tetragonal Sb₂O₃ [P4₂/mcm, tetragonal] | MACE-MPA-0 (machine-learned potential) | volume per atom 15.3 Å3/atom [measured: Sb2O3 (Fd-3m): volume = 17.17 Å³/atom (diffraction)]
Sr2Cu2SiGe [Pmm2] | GGA-PBEsol | volume per atom 22.5 Å3/atom
layered hexagonal AlN | GGA-PBE (remark: doubtful) | static dielectric constant ε0 23.7 [measured: AlN (wurtzite, P63mc): static permittivity = 8.5 (approximate)]
hexagonal BiAs [P6₃/mmc, hexagonal] | GGA-PBEsol | density 8.838 g/cc | average nearest-neighbor distance 2.995 Å | length of lattice vector a 4.085 Å | cell length c 7.383 Å | smallest separation between any bismuth atom and another atom 2.995 Å